Calculated properties

Ba3SrH6N2Se12 (space group P-6), point defect S_Se (2-fold site), 1 in 12 by SCAN -> calculated widest gap in the density of states around EF 0.816 eV, calculated energy separation between the highest filled and lowest empty states 0.309 eV
GeSiC2 (space group P-6m2), point defect Bi_Ge, 1 in 9 by r2SCAN -> calculated widest gap in the density of states around EF 0.916 eV, calculated energy separation between the highest filled and lowest empty states 0.120 eV
Pb2HfTiO6 (space group P4mm), point defect Va_O⁰ (next to 2 Hf), 30-atom cell by PBEsol -> calculated widest gap in the density of states around EF 1.083 eV, calculated energy separation between the highest filled and lowest empty states 0.840 eV
Sn4S5Se3 (space group P3m1) by PBE0 -> calculated widest gap in the density of states around EF 1.649 eV, calculated energy separation between the highest filled and lowest empty states 1.649 eV [expt.: SnS1.25Se0.75 (alloy, P-3m1): optical gap = 1.71 eV (300 K, piezoreflectance)]
MgCdHgS3 (space group P3m1), point defect Va_S⁰ (next to 1 Cd and 3 Mg), 24-atom cell by PBEsol -> calculated widest gap in the density of states around EF 0.979 eV, calculated energy separation between the highest filled and lowest empty states 0.979 eV
cadmium telluride (CdTe) (space group P3m1) by HSE06@PBE -> calculated widest gap in the density of states around EF 1.570 eV, calculated energy separation between the highest filled and lowest empty states 1.570 eV [expt.: CdTe (zincblende, F-43m): band gap = 1.4 eV]
GeBiSbTe4 (space group R3m), point defect Sb_Bi⁰, 28-atom cell by r2SCAN+rVV10 -> calculated widest gap in the density of states around EF 0.290 eV, calculated energy separation between the highest filled and lowest empty states 0.290 eV [expt.: undoped GeBiSbTe4 (trigonal, R-3m): band gap = 0.2 eV]
W3S4Se2, point defect Sb_Se in a sheet, 12.5% Sb by PBEsol -> calculated widest gap in the density of states around EF 1.563 eV, calculated energy separation between the highest filled and lowest empty states 0.000 eV